Formula; Space group; System; Functional; Remark; Result; measured
CdZnSiO4; No. 24; -; DFT-PBEsol; -; "cell parameter a 6.704 angstrom; length of lattice vector b 7.035 angstrom; lattice parameter c 7.417 angstrom"; -
ordered In0.125Ga0.25Al0.625N; No. 111; -; DFT-PBE; -; "cell parameter a 4.521 angstrom; lattice parameter c 9.012 angstrom"; -
TaWMo2Si8; Pmmm; In substituting for Si (next to 4 Mo, 5 Si and 1 Ta), 12.5% In; DFT (r2SCAN); -; "cell parameter a 3.237 angstrom; length of lattice vector b 6.587 angstrom; lattice parameter c 8.144 angstrom; average distance from the impurity site to the 10 nearest atoms 2.782 angstrom; lattice volume change on a per-atom basis 5.878 %"; -
Na5H7Se4O18; No. 2; -; DFT-PBE; -; "cell parameter a 6.094 angstrom; length of lattice vector b 7.422 angstrom; lattice parameter c 10.07 angstrom"; a = 5.954 Å (diffraction, on the paper's own axes)
CoNiO2; No. 166; -; DFT-PBEsol; not the ground state; "cell parameter a 2.852 angstrom; lattice parameter c 15.04 angstrom"; -
SrB6; Pm-3m; -; DFT (r2SCAN); -; "cell parameter a 4.191 angstrom; density 3.441 g/cc; average nearest-neighbor distance ⟨dNN⟩ 1.901 angstrom; smallest interatomic separation 1.704 angstrom"; a = 4.193 Å, density = 3.39 g/cm³
AlB3N4; Pm; Ge substituting for Al, 1 in 4; rev-vdW-DF2; -; "cell parameter a 4.489 angstrom; length of lattice vector b 2.620 angstrom; lattice parameter c 5.380 angstrom; average distance from the impurity site to the 4 nearest atoms 2.011 angstrom; lattice volume change on a per-atom basis 2.996 %"; -
fcc Cd; -; -; DFT (r2SCAN); -; "cell parameter a 4.432 angstrom; density 8.577 g/cc; average nearest-neighbor distance ⟨dNN⟩ 3.134 angstrom; mean nearest-neighbour (NN) distance of cadmium for a coordination number of 12 3.134 angstrom"; Cd (hcp, P63/mmc): density = 8.64 g/cm³ (293 K)
HfZr2N3; P-3m1; -; DFT-PBE; -; "cell parameter a 3.233 angstrom; lattice parameter c 7.941 angstrom; density 9.307 g/cc; average nearest-neighbor distance ⟨dNN⟩ 2.271 angstrom; smallest interatomic separation 2.257 angstrom"; -
4H-Ge; No. 194; point defect Ga_Ge (site 2 of 2), doped with 12.5% gallium and biaxially strained by -3% in the (0001) plane; DFT-PBE; -; "cell parameter a 3.951 angstrom; lattice parameter c 13.65 angstrom; average distance from the impurity site to the 4 nearest atoms 2.484 angstrom; lattice volume change on a per-atom basis 1.209 %"; -
InF3; No. 167; -; DFT-PBEsol; -; "cell parameter a 5.406 angstrom; lattice parameter c 14.48 angstrom; density 4.670 g/cc; average nearest-neighbor distance ⟨dNN⟩ 2.080 angstrom; smallest interatomic separation 2.080 angstrom"; a = 5.419, c = 14.43 Å (VF3 type), density = 4.39 g/cm³ (hexagonal, 298 K)
ordered WSe1.25Te0.75; No. 156; point defect I_Te (site 2 of 3), with 11.1% iodine; PBE+D3(BJ); -; "cell parameter a 3.351 angstrom; lattice parameter c 26.31 angstrom; lattice volume change on a per-atom basis -0.052 %"; -
SrCd2As2; No. 164; point defect Ca_Sr, on 1 of 6 sublattice sites; DFT (r2SCAN); -; "cell parameter a 4.472 angstrom; lattice parameter c 7.417 angstrom; average distance from the impurity site to the 6 nearest atoms 3.128 angstrom; lattice volume change on a per-atom basis -0.997 %"; -
Tl2MnGeTe4; I-42m; -; DFT-PBEsol; -; "cell parameter a 8.314 angstrom; lattice parameter c 6.756 angstrom"; a = 8.399, c = 6.963 Å
PbSiCS; R3m; -; PBE+D3(BJ); -; "cell parameter a 3.564 angstrom; lattice parameter c 23.68 angstrom; density 5.343 g/cc; average nearest-neighbor distance ⟨dNN⟩ 2.033 angstrom; mean interlayer spacing ⟨d⟩ 7.892 angstrom"; -
orthorhombic OsB2; Pmmn; Mn substituting for Os, 1 in 8; DFT-PBEsol; -; "cell parameter a 2.857 angstrom; length of lattice vector b 4.637 angstrom; lattice parameter c 4.036 angstrom; average distance from the impurity site to the 8 nearest atoms 2.136 angstrom; lattice volume change on a per-atom basis -2.051 %"; -